When Ta substituting for Sc in ScAlGe [P4/nmm] (1 in 8) is calculated with MS-B86bl, the DOS within ~0.4 eV of E_F is 0.442 states/eV per atom.
We ran hybrid DFT (HSE06) on neutral interstitial Se in Ag₃RbSe₂ [C2/m] (relative to the pure elements, supercell of 36 atoms) (remark: doubtful: it includes the strain energy of another functional's geometry) and found that its formation enthalpy is 1.16 eV.
When a Hg-on-Al substitution in AlLa₂Ni₄P₃ [P4̄m2] (1 out of 4) is calculated with r²SCAN+rVV10+SOC, the DOS within ~0.4 eV of E_F is 0.546 states/eV per atom.
We ran MACE-MPA-0 (machine-learned potential) on the (11-20) surface of Mg4Au3Cu [R-3m] (11.4 Å film) and found that its γ_surf is 0.75 J/m^2.
When a neutral Ru vacancy in RuRhCo [I4mm] (27-atom cell) is calculated with r²SCAN+rVV10, the DOS within ~0.4 eV of E_F is 1.138 states/eV per atom, the electron spin polarization in an energy window around E_F is -7.88 % and the max. atomic spin moment m_s is 2.082 μ_B.
We ran HISS on a neutral Mg-on-Sc antisite in MgSc2In [Fm-3m] (32-atom cell) and found that its DOS within ~0.4 eV of E_F is 0.565 states/eV per atom.
When In substituting for Ge in Ta2GeO6 [Cc] (1 in 4) is calculated with DFT (r2SCAN) (remark: doubtful), the max. atomic spin moment m_s is 0.224 μ_B.
We ran BEEF-vdW on the (100) surface of CaMgIn [P4/nmm] (17.8 Å film) and found that its γ_surf is 0.74 J/m^2.
When an O-on-N substitution in Ba₂HN [R3m] (1 out of 7) is calculated with B3LYP (remark: doubtful), the total spin moment m_s of the cell is 0.250 μ_B and the max. atomic spin moment m_s is 0.005 μ_B.
When a neutral missing Cr atom in Cr₃Nb₂Si [P6₃/mmc] (relative to the pure elements, supercell of 36 atoms) is calculated with PET-OMat-S (machine-learned potential), the formation enthalpy is 2.71 eV.
We ran DFT (r2SCAN) on WMoRu5Ag [Amm2] and found that its unit-cell edge length a is 4.377 Å, its unit-cell parameter b is 5.528 Å, its lattice parameter c is 9.470 Å, its density is 12.94 g/cm³, its avg. NN distance r_NN is 2.674 Å and its mean interatomic distance between silver and its 12 nearest neighbouring atoms is 2.738 Å.
When K6H4ClF [C2/m] is calculated with DFT (PBEsol) (remark: doubtful), the directionally averaged hole effective mass (harmonic mean) is 2.847 m_e.
When a (112̄0)-oriented surface of AgAsO₃ [R3̄] (9.8 Å thick film) is calculated with DFT (PBEsol), the avg. NN distance r_NN is 1.881 Å, the film thickness t from the outermost nuclear positions is 10.07 Å and the minimum atomic pair distance r_min is 1.673 Å.
We ran DFT (LDA) on scheelite-type MoO₄Sr and found that its directionally averaged hole effective mass (harmonic mean) is 2.295 m_e, its isotropic shear modulus μ (Hill approximation) is 36.02 GPa, its Young's modulus (Voigt–Reuss–Hill average) is 94.63 GPa, its elastic modulus C11 is 137.6 GPa, its elastic modulus C12 is 79.80 GPa and its elastic modulus C13 is 55.58 GPa. In experiments on it, the shear modulus is 33.4 GPa (Hill average from single-crystal elastic constants, ultrasonic pulse), the Young's modulus is 87 GPa, the C11 is 119 GPa (ultrasound velocities), the C12 is 62 GPa (tetragonal, single crystal, 298 K) and the C13 is 44.4 GPa (tetragonal).
When a (100)-oriented surface of CoP₂U [P4/nmm] (7.3 Å thick film) is calculated with DFT (PBEsol), the γ_surf is 1.78 J/m^2.
When HfSSe₃Sn [Pm] is calculated with r²SCAN+D3(BJ), the formation energy from the elements is -1.01 eV atom⁻¹.
When the (001) surface of In [P4132] (4.0 Å film) is calculated with hybrid DFT (HSE06), the DOS within ~0.2 eV of E_F is 0.283 states/eV per atom.
We ran DFT (r2SCAN) on a neutral missing La atom in Au₂LaZn₂ [I4/mmm] (relative to the pure elements, supercell of 25 atoms) and found that its formation enthalpy is 3.73 eV.
When W substituting for Zr in ZrPd7As2 [I4/mmm] (1 in 5) is calculated with DFT (r2SCAN), the DOS within ~0.4 eV of E_F is 0.490 states/eV per atom.
When Ti substituting for Nb in Nb3Cr3C [Fd-3m] (1 in 12) is calculated with hybrid DFT (HSE06) (remark: doubtful: the average over energy may be far from the value at the Fermi level itself, and can even change the other way), the DOS within ~0.4 eV of E_F is 0.382 states/eV per atom.
When a vanadium-on-Mn substitution in Co₂MnTa [Fm3̄m] (1 out of 8) is calculated with r²SCAN+rVV10, the substitutional energy is 0.56 eV.
We ran DFT (LDA) on a (100)-oriented surface of AlBaMgPt₂ [I4̄m2] (4.3 Å thick film) (remark: doubtful: it includes the strain energy of another functional's geometry) and found that its γ_surf is 1.15 J/m^2.
When Se substituting for S in Cd4HgSTe4 [R3m] (1 in 4) is calculated with r²SCAN+rVV10, the substitutional energy is 0.02 eV.
We ran DFT (PBEsol) on a (100)-oriented surface of BaCuPS₄ [I4̄] (13.5 Å thick film) and found that its theoretical smallest valence-to-conduction band gap at the same k-point is 2.070 eV.